Task: estimate the WC result for ordered HgS0.5Se0.5 in P3m1 (-3% (0001) biaxial strain).
Answer: volume 27.1 A^3/atom

Task: estimate the PET-OMat-S (machine-learned potential) result for ordered TiSi0.75Ge0.25 in P2/m.
Answer: minimum optical phonon frequency ω_min at the Γ point (imaginary modes negative) 81.41 cm-1

Task: estimate the PET-OMat-S (machine-learned potential) result for Al2InN3 in P-3m1.
Answer: formation energy per atom -0.62 eV atom⁻¹

Q: What does LDA give for SnMoO4 in Cmmm (remark: doubtful: it includes the strain energy of another functional's geometry)?
A: The formation energy per atom is -1.86 eV atom⁻¹.

Q: What does GFN1-xTB (tight binding) give for CSi5N8 in I-4?
A: The calculated minimum direct band gap is 3.190 eV.

Q: What does MACE-MPA-0 (machine-learned potential) give for GeSi2C2Sn in P3m1?
A: The volume is 16.0 A^3/atom.

Task: estimate the GFN1-xTB (tight binding) result for Cu in Fm-3m.
Answer: volume 14.0 A^3/atom
Measurements on it find a volume of 11.81 Å³/atom (diffraction).

Task: estimate the PBEsol+U result for calcite-type NiCO3 (spin-unpolarized) (remark: doubtful: it includes the strain energy of another functional's geometry).
Answer: energy with respect to the ferromagnetically initialized state 2261 meV per Ni atom